[r²SCAN+U] monoclinic Sr2TaMoO6 (P2_1/c): rate of change of the band gap with pressure = -17.4 meV/GPa, calculated band-gap deformation potential dE_g/d ln V = 2.99 eV, calculated volume deformation potential of the minimum direct band gap = 2.66 eV, log-log slope of magnetic moment versus volume = 0.20, bulk modulus B = 171 GPa
[DFT (r2SCAN)] Ca5P3H (P63/mcm): rate of change of the band gap with pressure = -33.9 meV/GPa, calculated band-gap deformation potential dE_g/d ln V = 1.77 eV, calculated volume deformation potential of the minimum direct band gap = 1.39 eV, bulk modulus B = 52.2 GPa
[r²SCAN+rVV10] tetragonal Rb5Te3 (I4/m): rate of change of the band gap with pressure = -66.9 meV/GPa, calculated band-gap deformation potential dE_g/d ln V = 1.08 eV, calculated volume deformation potential of the minimum direct band gap = 0.80 eV, bulk modulus B = 16.2 GPa
[DFT (r2SCAN)] Y2MgPtO6 (P21/c): rate of change of the band gap with pressure = 16.6 meV/GPa, calculated band-gap deformation potential dE_g/d ln V = -2.96 eV, calculated volume deformation potential of the minimum direct band gap = -2.96 eV, bulk modulus B = 178 GPa
[DFT (r2SCAN)] monoclinic K2BaS12O12 (P2/c): rate of change of the band gap with pressure = -77.8 meV/GPa, calculated band-gap deformation potential dE_g/d ln V = 1.14 eV, calculated volume deformation potential of the minimum direct band gap = 1.06 eV, bulk modulus B = 14.7 GPa
[r²SCAN+rVV10] triclinic C15H8ClFO2 (P-1): rate of change of the band gap with pressure = -73.5 meV/GPa, calculated band-gap deformation potential dE_g/d ln V = 0.96 eV, calculated volume deformation potential of the minimum direct band gap = 0.88 eV, bulk modulus B = 13.1 GPa
[r²SCAN+U] trigonal Ba3Nb2VO9 (P-3m1): rate of change of the band gap with pressure = -33.6 meV/GPa, calculated band-gap deformation potential dE_g/d ln V = 4.91 eV, calculated volume deformation potential of the minimum direct band gap = 4.41 eV, log-log slope of magnetic moment versus volume = 0.47, bulk modulus B = 146 GPa
[DFT (r2SCAN)] orthorhombic SrGeOS (Pbcm): rate of change of the band gap with pressure = -51.5 meV/GPa, calculated band-gap deformation potential dE_g/d ln V = 2.31 eV, calculated volume deformation potential of the minimum direct band gap = 1.32 eV, bulk modulus B = 44.8 GPa
[r²SCAN+rVV10] trigonal Mg2TeSe (P3m1): rate of change of the band gap with pressure = 59.5 meV/GPa, calculated band-gap deformation potential dE_g/d ln V = -2.58 eV, calculated volume deformation potential of the minimum direct band gap = -2.58 eV, bulk modulus B = 43.3 GPa
[r²SCAN+U] pauflerite (vanadium oxysulfate): rate of change of the band gap with pressure = -28.4 meV/GPa, calculated band-gap deformation potential dE_g/d ln V = 1.50 eV, calculated volume deformation potential of the minimum direct band gap = 2.01 eV, log-log slope of magnetic moment versus volume = 0.16, bulk modulus B = 52.9 GPa
[r²SCAN+rVV10] monoclinic AlH2P3O10·2H2O (P2/c): rate of change of the band gap with pressure = 112 meV/GPa, calculated band-gap deformation potential dE_g/d ln V = -3.78 eV, calculated volume deformation potential of the minimum direct band gap = -3.78 eV, bulk modulus B = 33.9 GPa
[r²SCAN+rVV10] orthorhombic BaAg2HfSe4 (I222): rate of change of the band gap with pressure = -97.6 meV/GPa, calculated band-gap deformation potential dE_g/d ln V = 3.53 eV, calculated volume deformation potential of the minimum direct band gap = 3.90 eV, bulk modulus B = 36.1 GPa
[r²SCAN+U] SrCaNiF6 (P-31c): rate of change of the band gap with pressure = 12.2 meV/GPa, calculated band-gap deformation potential dE_g/d ln V = -0.79 eV, calculated volume deformation potential of the minimum direct band gap = -0.78 eV, log-log slope of magnetic moment versus volume = -0.01, bulk modulus B = 64.4 GPa
[DFT (r2SCAN)] monoclinic Sr2AgAuO4 (C2/m): rate of change of the band gap with pressure = -7.5 meV/GPa, calculated band-gap deformation potential dE_g/d ln V = 0.69 eV, calculated volume deformation potential of the minimum direct band gap = -1.11 eV, bulk modulus B = 91.3 GPa
[DFT (r2SCAN)] stillwellite-type barium borophosphate: rate of change of the band gap with pressure = 62.5 meV/GPa, calculated band-gap deformation potential dE_g/d ln V = -5.51 eV, calculated volume deformation potential of the minimum direct band gap = -5.51 eV, bulk modulus B = 88.0 GPa
[DFT (r2SCAN)] Na8HfP4 (Fd-3m): rate of change of the band gap with pressure = 126 meV/GPa, calculated band-gap deformation potential dE_g/d ln V = -3.71 eV, calculated volume deformation potential of the minimum direct band gap = -3.71 eV, bulk modulus B = 29.4 GPa
[r²SCAN+rVV10] monoclinic BaYAlTe4 (P2_1/m): rate of change of the band gap with pressure = -84.3 meV/GPa, calculated band-gap deformation potential dE_g/d ln V = 2.59 eV, calculated volume deformation potential of the minimum direct band gap = 0.70 eV, bulk modulus B = 30.7 GPa
[r²SCAN+U] 1T-Li2NiO2: rate of change of the band gap with pressure = 11.4 meV/GPa, calculated band-gap deformation potential dE_g/d ln V = -1.45 eV, calculated volume deformation potential of the minimum direct band gap = -1.32 eV, log-log slope of magnetic moment versus volume = 0.01, bulk modulus B = 127 GPa
[DFT (r2SCAN)] monoclinic NiTiVS4 (Cm): rate of change of the band gap with pressure = -16.3 meV/GPa, calculated band-gap deformation potential dE_g/d ln V = 1.32 eV, calculated volume deformation potential of the minimum direct band gap = 1.21 eV, log-log slope of magnetic moment versus volume = 0.86, bulk modulus B = 81.2 GPa
[r²SCAN+U] monoclinic AgCoF3 (C2/m): rate of change of the band gap with pressure = -7.8 meV/GPa, calculated band-gap deformation potential dE_g/d ln V = 0.46 eV, log-log slope of magnetic moment versus volume = 0.04, bulk modulus B = 58.3 GPa
[DFT (r2SCAN)] Li2CuW2O8 (P-1): rate of change of the band gap with pressure = -81.0 meV/GPa, calculated band-gap deformation potential dE_g/d ln V = 5.87 eV, calculated volume deformation potential of the minimum direct band gap = 5.11 eV, log-log slope of magnetic moment versus volume = 0.11, bulk modulus B = 72.5 GPa
[r²SCAN+rVV10] Ba2Mg2As3 (C2/m): rate of change of the band gap with pressure = -7.9 meV/GPa, calculated band-gap deformation potential dE_g/d ln V = 0.37 eV, calculated volume deformation potential of the minimum direct band gap = 0.13 eV, bulk modulus B = 46.5 GPa
[r²SCAN+rVV10] Ba2SnSbAs (P21/m): rate of change of the band gap with pressure = 39.7 meV/GPa, calculated band-gap deformation potential dE_g/d ln V = -1.18 eV, calculated volume deformation potential of the minimum direct band gap = -1.12 eV, bulk modulus B = 29.7 GPa
[DFT (r2SCAN)] monoclinic Cd2P3Cl (C2/c): rate of change of the band gap with pressure = 9.8 meV/GPa, calculated band-gap deformation potential dE_g/d ln V = -0.47 eV, bulk modulus B = 48.1 GPa
[DFT (r2SCAN)] monoclinic CaGe2NbO7 (C2): rate of change of the band gap with pressure = -5.3 meV/GPa, calculated band-gap deformation potential dE_g/d ln V = 0.69 eV, calculated volume deformation potential of the minimum direct band gap = -0.01 eV, log-log slope of magnetic moment versus volume = 0.09, bulk modulus B = 129 GPa
[DFT (r2SCAN)] orthorhombic BaIn2O4 (Pnma): rate of change of the band gap with pressure = 41.3 meV/GPa, calculated band-gap deformation potential dE_g/d ln V = -5.74 eV, calculated volume deformation potential of the minimum direct band gap = -6.16 eV, bulk modulus B = 139 GPa
[DFT (r2SCAN)] Er3Si3O10F (P21/c) (remark: 4f levels left out): rate of change of the band gap with pressure = 36.2 meV/GPa, calculated band-gap deformation potential dE_g/d ln V = -5.02 eV, calculated volume deformation potential of the minimum direct band gap = -5.01 eV, bulk modulus B = 139 GPa
[DFT (r2SCAN)] alpha-quartz GeO2 (P3121): rate of change of the band gap with pressure = 40.8 meV/GPa, calculated band-gap deformation potential dE_g/d ln V = -1.65 eV, calculated volume deformation potential of the minimum direct band gap = -1.02 eV, bulk modulus B = 40.3 GPa [observed: bulk modulus = 42 GPa (single crystal, from measured single-crystal elastic constants)]
[DFT (r2SCAN)] orthorhombic Pd2GeO6 (Pnnm): rate of change of the band gap with pressure = 21.3 meV/GPa, calculated band-gap deformation potential dE_g/d ln V = -3.54 eV, calculated volume deformation potential of the minimum direct band gap = -4.02 eV, bulk modulus B = 167 GPa
[r²SCAN+rVV10] monoclinic NH4La(C2O4)(SO4)·H2O (P2_1/c): rate of change of the band gap with pressure = 15.2 meV/GPa, calculated band-gap deformation potential dE_g/d ln V = -0.64 eV, calculated volume deformation potential of the minimum direct band gap = -0.89 eV, bulk modulus B = 42.3 GPa
[DFT (r2SCAN)] Ca3Cu3(AsO4)4 (P21/c): rate of change of the band gap with pressure = 5.9 meV/GPa, calculated band-gap deformation potential dE_g/d ln V = -0.37 eV, calculated volume deformation potential of the minimum direct band gap = -0.50 eV, log-log slope of magnetic moment versus volume = 0.08, bulk modulus B = 61.6 GPa
[r²SCAN+U] orthorhombic Mg2Mn3O8 (Pmn2_1): rate of change of the band gap with pressure = 17.2 meV/GPa, calculated band-gap deformation potential dE_g/d ln V = -2.63 eV, calculated volume deformation potential of the minimum direct band gap = -2.83 eV, log-log slope of magnetic moment versus volume = 0.33, bulk modulus B = 152 GPa